Calculations on BaThO3 [Pm-3m] with HSE06 hybrid DFT yield a mean atomic volume of 19.0 Å³/atom. When BaThO3 (Pm-3m) is measured, the volume is 17.98 Å³/atom (diffraction).

With rev-vdW-DF2, we obtain for rhombohedral LiPaN2 [R-3m] a mean atomic volume of 12.1 Å³/atom.

With r2SCAN meta-GGA, we obtain for monoclinic Ca3Ga2N4 [C2/c] a mean atomic volume of 13.6 Å³/atom.

With r2SCAN meta-GGA, we obtain for tetragonal BaCd2As2 [I4/mmm] a mean atomic volume of 26.6 Å³/atom.